HSE06 gives MoV6 (R-3) ((0001) biaxial strain, ε∥ = +3%, ε⊥ = 0) a calculated band gap of 0.00 eV.
HSE06 predicts that GaAg3 (Pm-3m) has an electronic DOS in a window of about ±0.2 eV centered on the Fermi energy of 0.270 states/eV per atom and an average electron speed at the Fermi level of 13.35 10⁵ m/s.
PBEsol gives Ir2MoZr3 (Cmmm) a formation energy per atom of -0.63 eV per atom.
PBEsol+DMFT gives Pt2PdSrO6 (Cmmm) ((100) biaxial strain, ε∥ = +4.5%, ε⊥ = 0) a calculated band gap of 0.00 eV.
HSE06 gives Fe2O5 (C2/m) (lattice fixed to that of Ru2O5) an electronic DOS in a window of about ±0.2 eV centered on the Fermi energy of 0.078 states/eV per atom, a spin polarization near the Fermi level of 88.82 % and a maximum local spin moment of 3.389 Bohr magnetons.
LDA gives HgZn2Au6Pt3 (Cmm2) (remark: doubtful: it includes the strain energy of another functional's geometry) a formation energy per atom of -0.10 eV per atom.
HSE06+D3 gives Ga2PbBr6 (R3) (-4.5% biaxial strain in the (0001) plane) (remark: without LO-TO splitting) a highest optical phonon frequency at Γ of 313 1/cm.
r²SCAN predicts that HgAu2Cl2Br2 (C2) has a formation energy per atom of -0.41 eV per atom.
BEEF-vdW gives CoFeNbSi (F-43m) a volume per atom of 12.7 A^3/atom.
PBEsol predicts that Ti2MoNi (P4/mmm) has an electronic DOS in a window of about ±0.2 eV centered on the Fermi energy of 0.922 states/eV per atom, a Hill-averaged shear modulus GH of 50.43 GPa, an E_Hill of 138.0 GPa, a C11 of 255.8 GPa, a C12 of 163.6 GPa and a C13 of 111.9 GPa.
r²SCAN gives SrCa4Bi2O2 (Pmm2) a harmonic average of the effective mass of holes over crystal directions of 0.218 m0, a maximum zone-centre phonon frequency ω_max of the modelled cell of 431.4 1/cm and a ΔH_mix relative to Sr5Bi2O2 (P4/mmm) and Ca5Bi2O2 (P4/mmm) of 10.89 meV/atom.
HSE06 gives MgPbSSe (P4/mmm) (on the lattice of MgCdSSe) an electronic DOS in a window of about ±0.2 eV centered on the Fermi energy of 0.019 states/eV per atom.
HISS gives Ta3Ga (P4/mmm) an electronic DOS in a window of about ±0.2 eV centered on the Fermi energy of 0.430 states/eV per atom.
PET-OMat-S (machine-learned potential) predicts that CoIrSi2 (Pmn21) has a bulk modulus K of 196 GPa.
r²SCAN+rVV10 predicts that VSi2 (Cmcm) has an electronic DOS in a window of about ±0.2 eV centered on the Fermi energy of 0.453 states/eV per atom.
r²SCAN+D3(BJ) gives CH5NO2 (Pc) (at 4 GPa) a cell length a of 3.299 Å, a cell parameter along the b axis of 4.475 Å, a c lattice constant of 8.764 Å, a ρ of 1.619 g/cm³, a mean NN distance of 1.097 Å and a shortest C–neighbor distance in the first coordination shell of 1.104 Å. Experiment gives CH5NO2 (Pc) a = 3.775, b = 4.674, c = 9.095 Å (single crystal, 200 K, single-crystal X-ray diffraction, on the paper's own axes).